DFT results

| Compound | Symmetry | System | Method | Remark | Result | observed |
|---|---|---|---|---|---|---|
| trigonal CrTi2N3 | P-3m1, trigonal | - | DFT (LDA) | - | DOS near EF (about ±0.4 eV) 0.546 states/eV per atom; spin polarization near the Fermi level 17.55 %; maximum spin magnetic moment on a single atom 1.798 μ_B | - |
| cubic barium yttrium ruthenate | Fm-3m, cubic | Hf replacing Y, 1 in 4 | DFT (PBEsol) | doubtful: the moment doesn't fit the electron count, so bands are partly filled on this k-mesh | total magnetic moment per cell 7.598 μ_B; maximum spin magnetic moment on a single atom 1.581 μ_B | - |
| Bi3SbSeTe5 | P1 | - | PET-OMat-S+D3(BJ) (machine-learned potential) | - | volume per atom 32.7 Å³/atom | - |
| rhombohedral ZrAl2K2O6 | R-3m, rhombohedral | - | DFT (PBE) | - | electron band mass 0.47 m₀ | - |
| thortveitite-type Cd2As2O7 | C2/m | - | MACE-MPA-0 (machine-learned potential) | - | volume per atom 14.5 Å³/atom | volume = 13.55 Å³/atom (293 K, diffraction) |
| monoclinic ordered InTe0.25Se0.25S0.5 | Cm, monoclinic | freestanding sheet, 1 layer | rev-vdW-DF2 | - | enthalpy of formation -0.42 eV per atom | - |
| trigonal lead bromide | P-3m1, trigonal | freestanding sheet, 2 layers | DFT (r2SCAN) | - | ionization potential 7.18 eV | - |
| ScInAl2O6 | R3 | - | DFT (PBEsol) | - | enthalpy of formation -2.86 eV per atom | - |
| tetragonal CoLiAs | P4/nmm, tetragonal | neutral vacancy on the Co sublattice, 24-atom cell | PW91 | doubtful | DOS near EF (about ±0.4 eV) 0.583 states/eV per atom | - |
| rhombohedral AlGaNAs | R3m, rhombohedral | (11-20) surface, 7.1 Å film | DFT (PBE) | - | CBM depth below vacuum 4.09 eV | - |
| trigonal Cd3Se2Te | P-3m1, trigonal | Br replacing Te, 1 in 4 | DFT (LDA) | doubtful: it includes the strain energy of another functional's geometry | ΔE_sub -1.63 eV | - |
| rock-salt titanium nitride | - | (110) surface, 10.5 Å film | DFT (PBE) | - | surface energy σ 2.67 J m⁻² | - |
| trigonal Si4GeC3 | P3m1, trigonal | - | DFT (LDA) | - | DOS near EF (about ±0.4 eV) 0.218 states/eV per atom | - |
| rhombohedral ordered Hf0.5Ti0.5C | R-3m, rhombohedral | Mg replacing Ti, 1 in 7 | PET-MAD-S 1.6 (machine-learned potential) | - | ΔE_sub 3.98 eV | - |
| orthorhombic Al2In5P6As | Imm2, orthorhombic | Hg replacing Al (next to 4 P), 1 in 4 | WC | doubtful: it includes the strain energy of another functional's geometry | ΔE_sub 1.53 eV | - |
| YAlN2 | R-3m | - | PBE0 | - | theoretical maximum gap around the Fermi energy 2.451 eV; theoretical energy gap between occupied and unoccupied states 2.451 eV | - |
| monoclinic ordered Si0.5Ge0.5 | C2/c, monoclinic | (100) surface, 9.6 Å film, hydrogen-capped | HSE06@PBE | - | ionization potential 4.96 eV | - |
| trigonal ordered WS0.5Se1.5 | P3m1, trigonal | neutral vacancy on the Se sublattice (site 1 of 3), 24-atom cell | HSEsol | - | theoretical maximum gap around the Fermi energy 1.067 eV; theoretical energy gap between occupied and unoccupied states 1.067 eV | - |
| B3 silver bromide | - | - | vdW-DF-cx | - | volume per atom 30.1 Å³/atom | AgBr (Fm-3m): volume = 24.07 Å³/atom (diffraction) |
| cerussite (lead carbonate) | Pnma, orthorhombic | (001) surface, 12.8 Å film | PET-MAD-S 1.6 (machine-learned potential) | - | surface energy σ 0.34 J m⁻² | - |
| trigonal ordered MoS0.25Se1.75 | P3m1, trigonal | neutral vacancy on the Mo sublattice (site 1 of 4), 36-atom cell, from the pure elements | PBE+D3(BJ) | - | formation energy 5.35 eV | - |
| rhombohedral IrRu | R-3m, rhombohedral | (11-20) surface, 4.1 Å film | revPBE | - | work function Φ 4.52 eV | - |
| quartz (silica) | P3121, trigonal | (0001) surface, 7.3 Å film | HSE06@PBE | - | theoretical smallest direct gap 5.582 eV | bulk SiO2 (P42/mnm): optical gap = 8.75 eV (single crystal, 290 K, optical absorption threshold) |
| trigonal Ga3LiNa2S3Se3 | P31m, trigonal | (10-10) surface, 11.1 Å film | DFT (PBE) | doubtful: the cells may differ in a second way, such as a distortion that only some of them made, so their differences needn't come from the stated change | CBM depth below vacuum 3.91 eV | - |
| WRuO4 | P-421m | (001) surface, 5.7 Å film | DFT (PBE) | - | ionization potential 5.15 eV | - |
| rhombohedral NiCoSi4 | R-3m, rhombohedral | - | AM05 | - | DOS near EF (about ±0.4 eV) 0.184 states/eV per atom | - |
| In3SbAs2 | Cmc21 | - | DFT (PBEsol) | - | enthalpy of formation -0.14 eV per atom | - |
| monoclinic ordered WS1.5Se0.5 | P2/m, monoclinic | - | hybrid DFT (HSE06) | - | theoretical bandgap 1.35 eV | - |
| CoSbO4 | Imma | (110) surface, 4.2 Å film | DFT (PBEsol) | - | ionization potential 5.71 eV | - |
| monoclinic NbLaBa2O6 | C2/m, monoclinic | Sr replacing La, 1 in 4 | DFT (r2SCAN) | doubtful: it includes the strain energy of another functional's geometry | ΔE_sub 3.88 eV | - |
| orthorhombic Zr2PbBaO6 | Amm2, orthorhombic | neutral interstitial Pb, 30-atom cell, from the pure elements | DFT (PBEsol) | - | formation energy 5.33 eV | - |
| 2H-WSSe | - | - | DFT (LDA) | - | volume per atom 18.2 Å³/atom | - |